Calculated properties

We ran DFT (r2SCAN) on ordered In₀.₅Ga₀.₅F₂ (space group Cmcm, No. 63) and found that its electron density of states mass is 0.57 m_e, its effective density of conduction states at 300 K is 1.1e+19 per cm³, its distance to the next conduction band is 0.73 eV, its hole mass is 2.0 m_e, its hole density of states mass is 5.0 m_e and its effective density of valence states at 300 K is 2.8e+20 per cm³.
When Ruddlesden–Popper La₂Ag₂Ti₃O₁₀ is calculated with DFT (r2SCAN), the calculated band gap is 2.17 eV.
When zirconium chloride (ZrCl) (space group P3̄m1, No. 164) is calculated with r²SCAN+rVV10, the volume is 22.1 Å³/atom. When ZrCl (R-3m) is measured, the volume is 22.37 Å³/atom (diffraction).
When B₁₈H₁₆S₂ (space group P2₁/c, No. 14) is calculated with r²SCAN+rVV10, the electron effective mass is 5.40 m_e.
We ran r²SCAN+rVV10 on SrAgSb2 (space group P4/nmm) and found that its interband ε2 (3 eV) is 6.2 and its interband ε2 (5 eV) is 6.8.
We ran DFT (r2SCAN) on the Ag-Zn-Ga compound Ag₈Zn₄Ga (space group C2/m, No. 12) and found that its mean Bader charge (Ag) is -0.16 e, its mean Bader charge (Zn) is 0.29 e and its mean Bader charge (Ga) is 0.13 e.
When the Mg-Ni-Ag compound Mg₈NiAg₂ (space group C2/m, No. 12) is calculated with DFT (r2SCAN), the unscreened plasma energy of free electrons is 6.00 eV, the least unscreened plasma energy over polarisations is 5.26 eV, the lowest plasmon is 10.40 eV, the plasmonic quality −ε1/ε2 at 633 nm is 0.91, the sunlight absorbed by an opaque piece is 22 % and the daylight through a 10 nm film is 20 %.
We ran hybrid DFT (HSE06) on scandium uranium oxide (ScUO₄) (space group P2₁/c, No. 14) and found that its calculated least direct gap is 3.60 eV.